rhombohedral octalithium plumbate (R-3), uniaxial [0001] strain of -0.8% by DFT (PBEsol) -> avg. transverse strain ε_T 0.187 %
cubic Rb3Bi (Fm-3m), +1.5% strain along the [111] axis, no transverse cell relaxation by SCAN -> strain energy per atom 0.787 meV atom⁻¹, longitudinal stress in uniaxial tension (+) or compression (−) 0.382 GPa
TiNiCuAl (P4mm), +2.4% biaxial strain in the (001) plane, other dimensions held by DFT-LDA -> net magnetic moment μ 0.00 μ_B/atom
orthorhombic LiAlTaP3 (Ama2), [001], [010] shear strain component = +1.5% by r2SCAN meta-GGA -> DOS within ~0.4 eV of E_F 0.259 states/eV per atom
AlB7N8 (Cmm2) by PBE+D3(BJ) -> direction-averaged hole mass m_h (harmonic mean) 1.661 mₑ
Cu2InAlO4 (P-3m1), -1.5% uniaxial strain along [0001], other dimensions held by HSE06 hybrid DFT -> calculated band gap 2.08 eV
TiNbSe4 (P-4m2) by MACE-MPA-0 (machine-learned potential) -> average volume per atom 21.4 Å3/atom
sillimanite (Al2SiO5) (Pnma) by DFT (PBE) -> average volume per atom 10.7 Å3/atom [experiment: volume 10.38 Å³/atom (298 K, diffraction)]
MgLi2SiO4 (P-3m1) by SevenNet-0 (machine-learned potential) (remark: without LO-TO splitting) -> top zone-centre optical mode 884 cm⁻¹
orthorhombic lanthanum dititanate (Cmc21) by DFT (PBEsol) -> lowest optical-branch frequency at the BZ center (negative for an imaginary mode) 49.65 cm⁻¹
monoclinic SrLa2P2Cl2 (Cc), biaxial ε_∥ = +1%, (001) plane by DFT (PBEsol) -> strain energy per atom 0.779 meV atom⁻¹, half-trace of the in-plane stress tensor (compression negative) 0.550 GPa
monoclinic TaW3S7Te (Cm) by vdW-DF-cx -> average volume per atom 19.0 Å3/atom
monoclinic WMo3S3Te5 (Pm), biaxial ε_∥ = +1.6%, (001) plane by HSE06@PBE -> calculated band gap 0.97 eV
orthorhombic lead tin fluoride (C2221), under biaxial strain of +2% in the (010) plane, other dimensions fixed by r2SCAN meta-GGA -> strain energy per atom 2.312 meV atom⁻¹, half-trace of the in-plane stress tensor (compression negative) 1.539 GPa
CoNiAl2 (P4/mmm), at 16 GPa by DFT (PBEsol) -> calculated band gap 0.00 eV
wurtzite beryllium selenide by r2SCAN meta-GGA -> incompressibility 80 GPa [experiment: BeSe (F-43m): bulk modulus 92.2 GPa]
BAs (P63/mmc) by DFT-LDA (remark: doubtful) -> arithmetic mean of the Voigt and Reuss shear moduli 42.91 GPa, Young's modulus (Voigt–Reuss–Hill average) 104.9 GPa, second-order elastic constant C11 360.7 GPa, second-order elastic constant C12 99.13 GPa, second-order elastic constant C13 0.03 GPa, second-order elastic constant C33 23.53 GPa [experiment: BAs (cubic, F-43m): Young's modulus 388 GPa (single crystal); BAs (zinc blende, F-43m): shear modulus 128 GPa (single crystal, from measured elastic constants)]
AlB2-type yttrium diboride (P6/mmm), uniaxial [11-20] strain of -2% by DFT (PBEsol) (remark: without LO-TO splitting) -> top zone-centre optical mode 659 cm⁻¹
hexagonal zinc oxide (P63mc) by r2SCAN meta-GGA -> calculated band gap 1.15 eV [experiment: ZnO (phase not stated): band gap 3.25 eV (host of activated phosphor)]
monoclinic Mo4Se4TeS3 (Cm), uniaxial [100] strain of +3% by PBE0 -> calculated band gap 1.87 eV
orthorhombic Sr4ZrTi3O12 (Pmmm), under 2 GPa pressure by DFT (PBE) -> electron band mass 0.60 mₑ
CdZn3Se2Te2 (P-4m2) by MACE-MPA-0 (machine-learned potential) -> second-order elastic constant C44 24.94 GPa
fluorite-type platinum dialuminide (Fm-3m) by DFT (PBEsol) -> average volume per atom 17.1 Å3/atom [experiment: volume 17.20 Å³/atom (diffraction)]
orthorhombic PbCuOS (Pmmm) by DFT (PBE) -> density ρ 7.191 g/cc, mean nearest-neighbour (NN) spacing 2.312 Å, cell length a 3.942 Å, unit-cell parameter b 4.133 Å, c 4.519 Å, ⟨d_NN⟩ (Pb site, 8-fold coordination) 2.927 Å